Simulation summary

B2 RuGa | r²SCAN+rVV10 | unit-cell parameter a 2.990 angstrom [experiment: a = 3.01 Å (CsCl type)]
spinel CuRh2S4 (space group Fd-3m) | B3LYP | unit-cell parameter a 9.978 angstrom [experiment: a = 9.791 Å (diffraction)]
Cs2HgSn3Se8 (space group P212121) | HSE06+D3 | unit-cell parameter a 7.868 angstrom | cell parameter along the b axis 12.348 angstrom | lattice constant c 18.328 angstrom [experiment: a = 7.92, b = 12.666, c = 18.538 Å (293 K, diffraction, on the paper's own axes)]
Heusler Co2FeGe | r²SCANh | unit-cell parameter a 5.696 angstrom [experiment: a = 5.738 Å (298 K)]
claudetite I (As2O3) | HSE06+D3 | unit-cell parameter a 4.506 angstrom | cell parameter along the b axis 12.846 angstrom | lattice constant c 6.659 angstrom | lattice parameter β 127.71 ° [experiment: a = 4.546, b = 13.001 Å (X-ray diffraction, on the paper's own axes)]
chalcopyrite AgAlSe2 | vdW-DF2 | unit-cell parameter a 6.231 angstrom | lattice constant c 11.243 angstrom [experiment: a = 5.968 Å]
γ-CuI | revPBE | unit-cell parameter a 6.161 angstrom [experiment: a = 6.04 Å (cF8)]
cubic Laves phase LuAl2 (space group Fd-3m) | B3LYP | unit-cell parameter a 7.787 angstrom [experiment: a = 7.742 Å (powder XRD)]
hexagonal CdSe | BLYP | unit-cell parameter a 4.466 angstrom | lattice constant c 7.306 angstrom [experiment: a = 4.299, c = 7.01 Å (hexagonal)]
cubic Laves phase HfCo2 | DFT (r2SCAN) | unit-cell parameter a 6.895 angstrom [experiment: a = 6.908 Å (MgCu2 type)]
chalcopyrite AgGaSe2 (space group I-42d) | DFT (r2SCAN) | unit-cell parameter a 6.016 angstrom | lattice constant c 10.995 angstrom [experiment: a = 5.985, c = 10.9 Å (chalcopyrite, 298 K)]
pyrite-type RhSe2 | B3LYP | unit-cell parameter a 6.150 angstrom [experiment: a = 6.002 Å (pyrite, 66.7 at.% Se, X-ray powder diffraction)]